First-principles data

Hf<sub>2</sub>Pt<sub>9</sub>Bi [P4/mmm, no. 123], neutral platinum on the hafnium site, 24-atom cell by optPBE-vdW -> density of states within about 0.4 eV of the Fermi energy 0.613 states/eV per atom
MnPd<sub>4</sub>Cu<sub>4</sub> [I4/mmm, no. 139] by HSE06 hybrid DFT -> theoretical electronic band gap 0.00 eV
Hf<sub>2</sub>CuIn [I4/mmm, no. 139], (1 0 0) facet, 4.4 Å film by HSE06 hybrid DFT -> E<sub>vac</sub> − E<sub>CBM</sub> 3.88 eV
Sr<sub>3</sub>Ca<sub>5</sub> [R-3m, no. 166] by MACE-MPA-0 (machine-learned potential) -> bulk elastic modulus 15 GPa
In<sub>3</sub>AlO<sub>6</sub> [P-6m2, no. 187], (11-20) facet, 3.4 Å film by DFT-LDA -> IP 6.82 eV
Zr<sub>4</sub>SeS<sub>7</sub> [R3m, no. 160] by r2SCAN meta-GGA -> formation energy per atom -1.77 eV/atom
bcc Fe, (1 1 0) facet, 11.8 Å film by DFT (PBEsol) -> average nearest-neighbor distance ⟨d<sub>NN</sub>⟩ 2.403 Å, film thickness (nucleus to nucleus) 9.829 Å, min. internuclear distance 2.400 Å
Ga<sub>2</sub>Te<sub>5</sub> [C2/m, no. 12], 2D sheet, 2 layers by DFT-LDA -> theoretical minimum direct band gap 0.654 eV; vs measured: Ga2Te5 (I4/m): smallest direct gap = 1.36 eV (film, optical absorption corrected for scattering)
MnNiN<sub>2</sub> [I-42d, no. 122], zinc substituting for nickel, 1 in 8 by MACE-MPA-0 (machine-learned potential) -> substitution energy 0.13 eV
Bi<sub>2</sub>Te<sub>2</sub>Se [P2<sub>1</sub>/m, no. 11], (1 0 0) facet, 12.3 Å film by DFT-LDA -> IP 5.20 eV
Ga<sub>2</sub>AlSb<sub>3</sub> [Pmm2, no. 25], indium substituting for gallium (site 2 of 3), 1 in 8 by DFT-LDA -> theoretical max. energy gap near E<sub>F</sub> 0.359 eV, theoretical electronic gap between occupied and empty levels 0.359 eV
Sc<sub>2</sub>NiAs [Amm2, no. 38], (0 1 0) facet, 5.5 Å film by BEEF-vdW -> density of states within about 0.2 eV of the Fermi energy 1.212 states/eV per atom